Calculated properties

Formula	Symmetry	System	Functional	Remark	Result	measured
maricite NaMnPO4	Pnma	-0.5% biaxial strain in the (100) plane	GGA-PBEsol	not the ground state	calculated band-gap energy 1.93 eV	unstrained NaMnPO4 (Pnma): band gap 5.18 eV (powder, UV-vis absorption)
orthorhombic TiSiO4	Cmmm, No. 65	-	DFT-LDA	-	calculated band-gap energy 0.96 eV	-
hexagonal titanium cobalt germanide (TiCoGe)	P-62m, No. 189	+1.5% biaxial strain in the (0001) plane	GGA-PBE	doubtful: the average over energy may be far from the value at the Fermi level itself, and can even change the other way	N(E) within ~0.2 eV of E_F 0.825 states/eV per atom; spin polarization near the Fermi level 13.08 %	-
monoclinic scandium indium nitride (ScInN2)	C2/m, No. 12	-	SevenNet-l3i5 (machine-learned potential)	-	G_H 87.51 GPa; Young's modulus (Voigt–Reuss–Hill average) 225.7 GPa	-